First-principles data

DFT (r2SCAN) run on LaNi2B2C (I4/mmm) finished: V/N = 12 A^3/atom
DFT (r2SCAN) run on Na2Pd3Pt3GeSi3 (Pm, No. 6), He interstitial (remark: in a cell of 24 atoms) finished: binding energy of an extra helium atom to the host lattice = -0.75 eV, relaxation volume of one He interstitial = 3.0 Å3
hybrid DFT (HSE06) run on Cs4Ga2(NH2)(OH)2F7 (P1, No. 1) finished: net spin moment = 0.0 μB per atom
r²SCAN+U+rVV10 run on CuTcO4 (R-3) finished: calculated minimum direct band gap = 1.91 eV
r²SCAN+rVV10 run on TlNb8P4Se8 (0001) surface (P-6m2, No. 187) finished: specific surface energy = 0.2 J/m2
band alignment in G0W0 (on r²SCAN's bands) run on Hg2(HF)(OH)2F2 (P21), (10-2) surface finished: E_vac − E_VBM at the G0W0 level = 9.34 eV, electron affinity χ of the lowest-energy surface from G_0W_0 = 4.55 eV
DFT (r2SCAN) run on Ni15Ir8B6 (Fm-3m, No. 225) finished: formation energy from the elements = -0.1 eV per atom
DFT (r2SCAN) run on Sr2NiSi2 (C2/m) finished: bulk modulus B = 43 GPa
r²SCAN+rVV10 run on Pb3Ir2Te3 (31-42) surface (R-3, No. 148) finished: specific surface energy = 1.0 J/m2
hybrid DFT (HSE06) run on In8Ge7O24(CO4) (Cm, No. 8) finished: calculated VBM–CBM gap = 3.6 eV
DFT (r2SCAN) run on YScRu2 (311) surface (Fm-3m, No. 225) finished: specific surface energy = 1.7 J/m2
DFT (r2SCAN) run on TaNiPt (Ama2, No. 40), neutral Ni-site vacancy finished: net magnetic moment of the vacancy supercell relative to the pristine supercell = 0.00 μ_B
DFT (r2SCAN) run on ScZrFe4 (F-43m) finished: largest atom-resolved magnetic moment = 2.51 μ_B, net magnetization = 0.92 T, absolute spin polarisation at the Fermi level = 19 %, energy gain of the FM state over the most stable alternative spin configuration = 177 meV per magnetic atom
DFT (r2SCAN) run on B2AsP (110) surface (Cmmm, No. 65) finished: valence band maximum below the vacuum level = 5.0 eV
r²SCAN+rVV10 run on Ca3CdO4 (P-3m1, No. 164) finished: ρ = 4.58 g/cm3, energy relative to competing phases = 9 meV atom⁻¹, E_coh = 5.21 eV per atom
r²SCAN+rVV10 run on MnIn17Ga18As35Te (Pm) finished: V/N = 25 A^3/atom
DFT (r2SCAN) run on TiCr2B4 (Immm), (110) surface finished: specific surface energy = 2.9 J/m2
learned potential, on a structure that it relaxed and DFT didn't run on ScAu2Al (P63/mmc), (0001) surface, slab: large finished: H adsorption energy from a machine-learned potential (geometry optimized with that potential, not DFT) = -0.63 eV, S adsorption energy from a machine-learned potential (geometry optimized with that potential, not DFT) = -3.55 eV, MLIP-predicted adsorption energy difference (H minus S) at the MLIP-optimized geometry without DFT reoptimization = 2.92 eV
DFT (r2SCAN) run on Pb2Sc4N3 (P-3m1) finished: V/N = 17 A^3/atom
DFT (r2SCAN) run on PtGe (Cmc21) finished: formation energy from the elements = -0.4 eV per atom [measured: PtGe (Pnma): formation enthalpy -90.79 kJ/mol (direct synthesis calorimetry)]
r²SCAN+rVV10 run on Mg2RhAuSb2 (I-42d, No. 122) finished: calculated VBM–CBM gap = 0.0 eV
DFT (r2SCAN) run on RbAgZrTeS2 (P21/m) finished: bulk modulus B = 33 GPa
DFT (r2SCAN) run on Sc7IrMo8O32 (C2/m, No. 12) finished: bulk modulus B = 222 GPa
band alignment (HSE06, as a correction to r²SCAN) run on Sc2HfO5 (110) surface (Cmc21, No. 36), against: GaAs finished: conduction-band discontinuity ΔE_C with respect to GaAs (HSE06 hybrid functional) = 3.15 eV, hole barrier height Φ_h from GaAs (HSE06) = 1.99 eV, HSE06 barrier min(Φ_e, Φ_h) for injection from GaAs at the most stable surface = 1.99 eV